Formula	Symmetry	Case	experiment	Method	Remark	Result
Li2Cd5	P4/mbm	-	-	MS2	doubtful	electronic density of states near the Fermi level (within about 0.4 eV) 0.314 states/eV per atom
PtNi3	P2/m	-	Ni0.75Pt0.25 (alloy): saturation moment per atom 0.44 μB	optB88-vdW	-	magnetic moment 0.5 Bohr magnetons per atom
CdNiCl4	C2/m	+2.4% uniaxial strain along [010]	-	LDA+U	-	maximum local spin moment 1.680 μ_B
W3Mo3B2P2	Amm2	+2% biaxial strain in the (001) plane	-	PET-MAD-S 1.6 (machine-learned potential)	-	atomic volume 13 Å³ per atom
RbOs2O6	Fd-3m	-	-	r2SCAN	-	electronic density of states near the Fermi level (within about 0.4 eV) 0.593 states/eV per atom
In2Ga3AlSb6	P3m1	-	-	r2SCAN	-	unit-cell edge length a 4.428 Å; c-axis length 21.95 Å; calculated density 5.331 g/cc; avg. NN distance rNN 2.692 Å; shortest center-to-vertex distance in the Al coordination polyhedron 2.675 Å; first-shell Al bond distance (max.) 2.697 Å
RuCoSi2	P2_1	-	-	PBEsol	-	average Co-site bond length (13 nearest neighbors) 2.598 Å
GeSnS2Se2	-	2D form	-	PBEsol	-	calculated bandgap 0.4 eV
CaCu5-type LaCo5	-	+0.5% uniaxial strain along [1-100]	unstrained LaCo5 (P6/mmm): volume 14.96 Å³/atom (diffraction)	PBEsol	-	atomic volume 14 Å³ per atom
cubic yttrium sesquioxide	-	-3% biaxial strain in the (001) plane, other dimensions held	-	PBEsol	-	avg. NN distance rNN 2.189 Å; shortest center-to-vertex distance in the Y coordination polyhedron 2.183 Å; first-shell Y bond distance (max.) 2.293 Å
MnPS3	C2/m	-	ordered moment 4.43 μB (for Mn, by neutron diffraction)	rev-vdW-DF2	-	maximum local spin moment 4.156 μ_B
hcp copper	-	-1% biaxial strain in the (0001) plane	unstrained Cu (Fm-3m): volume 11.60 Å³/atom (diffraction)	PET-OMAD-S (machine-learned potential)	-	atomic volume 11 Å³ per atom
CuBiSbCl	P3m1	-	-	revPBE+D3	doubtful: it includes the strain energy of another functional's geometry	formation energy -0.1 eV/atom
Ni3Al2O6	Pnnm	-	-	PBE+U	-	unit-cell edge length a 4.918 Å; b-axis length 5.560 Å; c-axis length 8.807 Å
TiSiO4	Cmmm	-	-	HSE06	-	calculated smallest direct gap 2.596 eV
In3AsSb2	Imm2	-	-	r2SCAN	-	atomic volume 33 Å³ per atom